Task: estimate the revPBE result for 1T-VSe₂ (remark: from a calculation that gave no moduli).
Answer: elastic constant C11 65.7 GPa, elastic constant C12 13.6 GPa, elastic constant C13 0.1 GPa, elastic constant C33 0.3 GPa, elastic constant C44 0.0 GPa and elastic constant C66 29.1 GPa

Task: estimate the PBE+U result for tetragonal CdMoTeO₆ (space group P4̄2₁m).
Answer: unit-cell edge length a 5.346 Å and lattice parameter c 9.469 Å
When it is measured, a = 5.284 Å (tetragonal).

Q: What does DD-r²SCANH with spin-orbit coupling give for tetragonal Tl₂TeBr₆ (space group P4/mnc) (after r2SCAN+rVV10 structural relaxation)?
A: The computed E_g is 2.95 eV.
When Tl2TeBr6 (P4/mnc) is measured, the optical gap is 2.06 eV (optical).

Task: estimate the HSE06 result for Cu12Sb4S13 (space group I-43m).
Answer: total magnetic moment per atom 0.07 μB per atom

Task: estimate the r²SCANh result for hexagonal LuMnO₃ (space group P6₃cm).
Answer: computed E_g 2.11 eV
Experiment gives it a band gap of 1.1 eV (single crystal, onset of optical conductivity).

Task: estimate the vdW-DF3-opt2 result for geikielite (MgTiO₃) (space group R3̄).
Answer: average volume per atom 10.3 Å³ per atom
Experiment gives it a volume of 10.26 Å³/atom (diffraction).

Q: What does PBEsol give for α-quartz GeO₂ (space group P3₁21)?
A: The unit-cell edge length a is 4.990 Å and the lattice parameter c is 5.692 Å.
In the lab, it shows a = 4.987, c = 5.652 Å (α-quartz type, 299 K).

Task: estimate the revPBE+D3 result for cubic ZnTe.
Answer: electronic dielectric constant 8.63
In experiments on it, the electronic permittivity is 7.3 (zincblende).

Q: What does vdW-DF3-opt2 give for D022 TaPd3 (space group I4/mmm)?
A: The formation energy per atom is -0.51 eV/atom.
In experiments on it, the formation enthalpy is -144.4 kJ/mol, or -0.3742 eV/atom (direct synthesis calorimetry at 1473 K).

Q: What does AM05 give for permingeatite (Cu₃SbSe₄)?
A: The average volume per atom is 22.3 Å³ per atom.
When it is measured, the volume is 22.59 Å³/atom (diffraction).

Q: What does PBE0 give for NdVO4 (space group I41/amd) (remark: the highest of several in any direction)?
A: The LO phonon frequency at Γ is 979 cm-1.

Q: What does PBE0 give for PbVO2(SeO3)F (space group Pbca)?
A: The computed minimum direct energy gap is 5.03 eV.